Formula	Space group	Case	experiment	Method	Remark	Ionization energy [eV]
trigonal ordered Si0.5Ge0.5	#156	(11-20) surface, 4.0 Å film with H-terminated surfaces	-	HSE06@PBE	-	5.4
trigonal CSi3	#156	(11-20) surface, t_film = 8.4 Å	-	optB88-vdW	-	4.7
InBNP	P3m1	(11-20) surface, 8.4 Å film	-	HSE03	-	5.1
3R-CuLaO2	-	(11-20) surface, t_film = 7.6 Å	-	DFT-HSE06	-	4.8
ordered GaTe0.5S0.5	-	2D sheet	-	DFT-PBE	doubtful	5.7
barium monotelluride	-	thin film exposing the (110) face, ~10 Å thick, outermost Ba replaced by Sr	-	DFT (LDA)	-	4.5
SnSiGe2	R3m	(11-20) surface, 4.1 Å film, hydrogen-capped	-	PBE+D3(BJ)	-	4.9
monoclinic GaAl2In3P3As3	#8	(010) surface, t_film = 6.1 Å	-	PBE0@PBE	-	5.9
orthorhombic ditantalum pentoxide	#59	(010) surface, t_film = 19.5 Å	-	DFT-r2SCAN	-	5.9
rhombohedral gallium monosulfide	#166	2D sheet, 4L	GaS (P63/mmc): ionisation energy = 6.5 eV (ultraviolet photoemission in ultrahigh vacuum)	PBEsol+D3(BJ)	-	5.6
BN	-	Sn substituting for B in a sheet, 1 in 16	-	DFT (LDA)	doubtful	5.6
half-Heusler NiHfSi	-	(110) surface, t_film = 8.1 Å	-	DFT-PBEsol	-	4.1
ScIn2N3	Cmc21	(100) surface, 5.3 Å film	-	DFT-PBE	-	5.1
monoclinic ordered SnS1.5Se0.5	#8	2D sheet, 2L	-	r2SCAN+D3(BJ)	doubtful	6.5
orthorhombic cadmium diphosphide	-	(010) surface, t_film = 8.2 Å	-	DFT-PBE	-	4.9
Cd2Zn2S3Te	P3m1	(11-20) surface, 8.1 Å film	-	DFT-r2SCAN	-	5.6
HfSn2Se6	C2/m	sheet, 1 layer	-	HSE06@PBE	-	6.3
monoclinic lithium metaniobate	#15	(001) surface, t_film = 19.6 Å	-	DFT-PBEsol	-	6.3
Cu2O	Pn-3m	(111) surface, 4.9 Å film	ionisation energy = 5.54 eV (cuprite, simple cubic, (111) face, 300 K, photoemission with 6 eV laser light)	DFT-r2SCAN	-	5.2
HfSSe	P3m1	sheet, 1 layer	-	HSE06@PBE	-	6.2
BiSbTe3	-	2D sheet	-	DFT-PBEsol	-	5.1
monoclinic ordered W0.5Mo0.5Se1.5Te0.5	#12	2D sheet, number of layers: 1	-	DFT-r2SCAN	doubtful	5.5
HgGeBr6	-	2D sheet	-	DFT-r2SCAN	-	7.1
rhombohedral ZnMnTe2	#160	(11-20) surface, t_film = 4.3 Å	-	DFT-PBEsol	not the ground state	4.8
monoclinic CaMg2Cl6	#12	2D sheet, 2L	-	r2SCAN+D3(BJ)	-	8.5
rhombohedral ordered MgS0.5Se0.5	#166	(11-20) surface, t_film = 3.8 Å	-	DFT-PBE	-	5.3
trigonal ordered HgS0.5Se0.5	#156	(11-20) surface, t_film = 4.3 Å	-	PBE+D3(BJ)	-	5.5
layered hexagonal aluminium nitride	-	(0001) surface, t_film = 18.8 Å	AlN (P63mc): ionisation energy = 9.5 eV (air-exposed epitaxial film, unchanged after sputter and anneal, synchrotron ARUPS)	DFT-PBE	-	5.1
4H-CdI2	P63mc	sheet, 3 layers	-	PBE+D3(BJ)	-	6.2
orthorhombic InSc2N3	#71	(010) surface, t_film = 4.5 Å	-	DFT-PBEsol	-	4.2
trigonal trimagnesium diphosphide	#164	(0001) surface, t_film = 13.0 Å	-	DFT-HSE06	-	4.3
monoclinic B4N3P	#8	(010) surface, t_film = 6.8 Å	-	LAK	-	5.9